Calculated properties

r²SCAN predicts that Rh5Ga2P (Pbam) has a minimum Rh–P interatomic distance of 2.30 Å and a minimum Rh–Ga interatomic distance of 2.48 Å.
r²SCAN gives YTiSbO6 (P-31c) a mean Bader effective charge Q_B of Y of 2.36 e, a mean Bader effective charge Q_B of Ti of 2.36 e, a mean Bader effective charge Q_B of Sb of 3.08 e and a mean Bader effective charge Q_B of O of -1.30 e.
HSE gives Cs2NaV3F12 (R-3) a highest V on-site moment magnitude within atom-centered spheres of 1.51 μ_B.
r²SCAN gives BaAu4Zn6 (P-6m2) a n(Ba 5p) per atom summed over filled states of 6.0, an occupied Ba 5p band center relative to the Fermi level of -13.38 eV, a n(Au 5d) per atom summed over filled states of 9.8, an occupied Au 5d band center relative to the Fermi level of -4.94 eV, a n(Zn 3d) per atom summed over filled states of 10 and an occupied Zn 3d band center relative to the Fermi level of -7.52 eV.
r²SCAN gives Zr3Nb2Ir3 (P63/mcm) a N(E_F) with SOC of 0.83 per eV per atom and a cohesive energy with SOC of 6.85 eV/atom.
r²SCAN predicts that Ba4Nb4O11 (P4/mmm) has an abs. cross section per particle volume (small sphere in water, 400–700 nm) of 30 μm²/μm³ and an abs. cross section per particle volume (small sphere in water, 700–1350 nm) of 22 μm²/μm³.
r²SCAN gives MnFeCrSe4 (P4122) a V_zz(Cr) of -0.26 ×10²¹ V/m², a η of the EFG at Cr of 0.56, a magnitude of the Cr quadrupole coupling constant of 0.947 MHz and a highest Cr NQR frequency of 0.498 MHz.
r²SCAN predicts that SrRh2GaSn (P4/nmm) has a mean Bader effective charge Q_B of Sr of 1.41 e, a mean Bader effective charge Q_B of Rh of -0.94 e, a mean Bader effective charge Q_B of Ga of 0.28 e and a mean Bader effective charge Q_B of Sn of 0.19 e.
r2SCAN+rVV10 predicts that BaBiAs (P21/m) has a compression modulus of 35 GPa.
r²SCAN gives Y2Pd4ZnGe3 (P-4m2) an optical dielectric constant (real part, 633 nm) of -4.1 and an optical dielectric constant (imaginary part, 633 nm) of 12.
r²SCAN gives LaCo5 (Imma) a mean atomic volume of 14.7 A^3/atom. In experiments on LaCo5 (P6/mmm), the volume is 14.96 Å³/atom (diffraction).
r²SCAN predicts that Zn8Sb (I4/mmm) (remark: elastically unstable) has an elastic constant C11 of 45.6 GPa, an elastic constant C12 of 132 GPa, an elastic constant C13 of 47.6 GPa, an elastic constant C33 of 125 GPa, an elastic constant C44 of -12.0 GPa and an elastic constant C66 of 33.7 GPa.